Formula  Space group  System  Method  Remark  Result  experimental value
cubic Na2S  -  -  DFT-r2SCAN  -  mean atomic volume 23.1 Å^3/atom  volume 23.39 Å³/atom (diffraction)
GeSiC2  P-4m2  +1% biaxial strain in the (100) plane  PET-OMat-S+D3(BJ) (machine-learned potential)  -  strain energy 3.300 meV per atom; average in-plane stress (tensile positive) 4.716 GPa  -
hexagonal Au2AgSn  #187  -  MACE-MPA-0 (machine-learned potential)  without LO-TO splitting  maximum zone-center phonon frequency (no LO-TO splitting) 146 cm⁻¹  -
B2 PdBe  -  -  DFT-PBEsol  -  theoretical density 8.742 g/cc; average distance from each atom to its closest neighbor 2.424 angstrom; unit-cell parameter a 2.799 angstrom; ⟨dNN⟩ (Be site, 8-fold coordination) 2.424 angstrom  density 8.54 g/cm³ (X-ray density), a = 2.819 Å (cubic)